Calculated properties

Calculations on In<sub>3</sub>N (space group Imm2, No. 44) with DFT-LDA yield a magnetic moment of 0.00 μB/atom.
With DFT (r2SCAN), we obtain for inverse Heusler Fe<sub>2</sub>CoSi (space group F-43m, No. 216) a magnetic moment of 1.31 μB/atom. When Fe2CoSi (F-43m) is measured, the saturation moment per atom is 1.248 μB (inverse Heusler Xa (Hg2CuTi type)).
With DFT (r2SCAN), we obtain for Sr<sub>29</sub>Sm<sub>2</sub>O<sub>32</sub> (space group I4/mmm, No. 139) (remark: 4f moments left out) a magnetic moment of 0.00 μB/atom.
With DFT (r2SCAN), we obtain for CsBaPtAu<sub>2</sub> (space group Cmcm, No. 63) a magnetic moment of 0.00 μB/atom.
Calculations on Pt<sub>7</sub>Sn<sub>3</sub> (space group C2/m, No. 12) with DFT (r2SCAN) yield a magnetic moment of 0.00 μB/atom.
Calculations on rock-salt ScAs with DFT (r2SCAN) yield a magnetic moment of 0.00 μB/atom.
With DFT (r2SCAN), we obtain for Fe (space group Fmmm, No. 69) a magnetic moment of 2.68 μB/atom. Measurements on Fe (Im-3m) find a saturation moment per atom of 2.22 μB (from saturation magnetisation).
With DFT (r2SCAN), we obtain for Bi<sub>2</sub>Ni<sub>9</sub>Se<sub>2</sub>S<sub>6</sub> (space group Pmmm, No. 47) a magnetic moment of 0.00 μB/atom.
With r2SCAN+rVV10, we obtain for K<sub>3</sub>Co<sub>2</sub>Se<sub>3</sub>F (space group Amm2, No. 38) (remark: the magnetic order is undecided) a magnetic moment of 0.00 μB/atom.
With DFT (r2SCAN), we obtain for monoclinic BiAl(AsO3)(BO3) (space group P21) a magnetic moment of 0.00 μB/atom.
With DFT (r2SCAN), we obtain for Ni<sub>3</sub>Cu (space group R-3m, No. 166) (remark: the magnetic order is undecided) a magnetic moment of 0.53 μB/atom.
With DFT (r2SCAN), we obtain for Ba<sub>2</sub>Zr<sub>5</sub>N<sub>8</sub> (space group Cm, No. 8) a magnetic moment of 0.00 μB/atom.
Calculations on CsBaAu<sub>2</sub>Al (space group Cmcm, No. 63) with DFT (r2SCAN) yield a magnetic moment of 0.00 μB/atom.
With DFT (r2SCAN), we obtain for Mn<sub>8</sub>TaSi<sub>7</sub>N<sub>16</sub> (space group I-4, No. 82) a magnetic moment of 0.03 μB/atom.
With r2SCAN+rVV10, we obtain for KHf<sub>20</sub>HTe<sub>8</sub> (space group Pm, No. 6) a magnetic moment of 0.00 μB/atom.
Calculations on Hf<sub>2</sub>N<sub>3</sub>H<sub>2</sub> (space group R-3m, No. 166) with rev-vdW-DF2 yield a magnetic moment of 0.00 μB/atom.
With r2SCAN+U, we obtain for Sr4HfV3O12 (space group Im-3m) a magnetic moment of 0.15 μB/atom.
Calculations on LiGeSeS (space group C2/m, No. 12) with r2SCAN+D4 yield a magnetic moment of 0.00 μB/atom.
With DFT (r2SCAN), we obtain for AgCr2As2S4 (space group R-3m) (remark: the magnetic order is undecided) a magnetic moment of 0.61 μB/atom.
With r2SCAN+rVV10, we obtain for LaTa3Se6 (space group P63/mcm) a magnetic moment of 0.00 μB/atom.
With r2SCAN+U, we obtain for MnFe2VSb(PO4)6 (space group R3) a magnetic moment of 0.14 μB/atom.
Calculations on BaCaSc<sub>2</sub>O<sub>5</sub> (space group P4/mmm, No. 123) with hybrid DFT (HSE06) yield a magnetic moment of 0.00 μB/atom.
With r2SCANh, we obtain for Sr<sub>16</sub>PdTi<sub>7</sub>O<sub>32</sub> (space group P4/mmm, No. 123) a magnetic moment of 0.00 μB/atom.
With DFT (r2SCAN), we obtain for Li<sub>2</sub>BeGeS<sub>4</sub> (space group I-4, No. 82) a magnetic moment of 0.00 μB/atom.